DFT results

formula  symmetry  case  experimental value  theory  V/N [Å³/atom]
tetragonal B2NAs  P-4m2  (100) in-plane biaxial strain of +1%  -  r²SCAN  9.7
cubic Sc3In  -  -  Sc3In (P63/mmc): volume 23.13 Å³/atom (diffraction)  LAK  24.3